Calculated properties

According to TPSS, Cu (Fm-3m) has a density of states within about 0.2 eV of the Fermi level of 0.294 states/eV per atom, a mean Fermi velocity of 11.09 10⁵ m/s, a Drude plasma energy (mean over directions) of 9.131 eV and a resistivity times mean free path, ρλ (mean over directions) of 6.583 10⁻¹⁶ Ω m². In experiments on Cu (Fm-3m), the plasma energy is 9.3 eV (bulk, Drude parameter).
According to DFT (LDA), InFeO3 (P63/mmc) (+1.8% shear strain between [0001] and [11-20]) has a net moment of 0.5 μB/atom.
According to PBE+D3(BJ), 1T-vanadium disulfide (on the lattice of TaS2) (remark: doubtful) has a density of states within about 0.2 eV of the Fermi level of 0.455 states/eV per atom and a spin polarisation near the Fermi level of 32.92 %.
According to PBE+U, CdO8ScV3 (Cmc21) has an energy of formation of -2.6 eV/atom.
At the DFT (PBE) level, K5LiSe3 (P-62m) (at 3 GPa) shows a lattice constant a of 8.428 Å, a lattice constant c of 4.418 Å, a density of 2.684 g/cm³, a mean distance to the nearest neighbour of 2.861 Å, a shortest distance from Se to its first shell of neighbours of 2.452 Å and a longest distance from Se to its first shell of neighbours of 2.452 Å.
According to DFT (PBEsol), As2Au2EuK (P-3m1) has a volume of 25 Å³/atom.
At the hybrid DFT (HSE06) level, BiSbTe3 (R3m) shows a computed smallest direct gap of 0.324 eV.
According to r2SCAN+D3(BJ), S2Se2TaW (P3m1) (-0.5% biaxial strain in the (0001) plane) has a computed band gap of 0.0 eV.
According to B3LYP, CdTe (cadmium telluride) (+2% biaxial strain in the (111) plane, other dimensions held) has a computed band gap of 1.5 eV. In experiments on unstrained CdTe (zincblende, F-43m), the band gap is 1.49 eV (298 K, direct).
At the DFT (PBE) level, Cd2Te3Zn (Cm) (+1% uniaxial strain along [001]) shows a lattice constant a of 23.79 Å, a lattice constant b of 4.558 Å, a lattice constant c of 8.016 Å, a density of 5.469 g/cm³, a mean distance to the nearest neighbour of 2.760 Å and a shortest distance from Zn to its first shell of neighbours of 2.697 Å.
At the PW91 level, a sheet of TiS2 (on the lattice of SnS2) shows an ionization energy of 6.5 eV.
At the DFT (PBEsol) level, AlLiY2 (Fm-3m) shows a volume of 24 Å³/atom.
According to PET-MAD-S 1.6+D3(BJ) (machine-learned potential), As3Nb4P (C2) has a volume of 17 Å³/atom.
At the r2SCAN0 level, MgO5Zn4 (C2/m) (-1.5% biaxial strain in the (001) plane, other dimensions held) shows a computed smallest direct gap of 4.980 eV. Experiment gives Zn0.8Mg0.2O (alloy, Fm-3m) a smallest direct gap of 4.73 eV (film, abstract says band gap).
According to DFT (r2SCAN), Co4GeNi (P-6m2) (at 2.5 GPa) has a change in volume of -1.266 %.
According to rev-vdW-DF2, W2Se3Te (P-3m1) (P-3m1 order with 6% unlike pairs) (remark: doubtful: it includes the strain energy of another functional's geometry) has an energy relative to the P3m1 order with 6% unlike pairs of 1.766 meV/atom.
According to DFT (r2SCAN), a 2D form of STe2Y2 (on the lattice of Bi2Te2S) has an electron affinity of 4.9 eV.
According to DFT (PBEsol), NbO4V (Cmmm) (+3.6% biaxial strain in the (001) plane) has a lattice constant a of 6.805 Å, a lattice constant b of 6.900 Å, a lattice constant c of 2.868 Å, a density of 5.125 g/cm³, a mean distance to the nearest neighbour of 1.991 Å and a shortest distance from Nb to its first shell of neighbours of 2.016 Å.
According to HSE06@PBE, AgBiBr5Cs2I (I4mm) (at 6 GPa) has a computed smallest direct gap of 3.173 eV.
At the DFT (PBE) level, Pb2SSe (R-3m) shows a lattice constant a of 4.321 Å, a lattice constant c of 21.17 Å, a density of 7.644 g/cm³, a mean distance to the nearest neighbour of 3.037 Å and a shortest distance from Pb to another atom of 3.017 Å.
According to r2SCAN+D3(BJ)-ATM, Mo3ReS8 (P-6m2) has a density of states within about 0.4 eV of the Fermi level of 0.262 states/eV per atom.
According to DFT (PBE), Ge2Pb2Se3Te3 (Cm) has a density of states within about 0.2 eV of the Fermi level of 0.523 states/eV per atom.
At the DFT (PBE) level, KLaO6Ta2 (P4/mmm) (on the lattice of KLaV2O6) shows a mean distance to the nearest neighbour of 2.082 Å and a mean distance from the Ta site to its 6 nearest neighbours of 1.936 Å.
At the EAM (force field) level, FePd2Pt (Fm-3m) shows an elastic constant C11 of 174.2 GPa, an elastic constant C12 of 193.7 GPa and an elastic constant C44 of 72.23 GPa.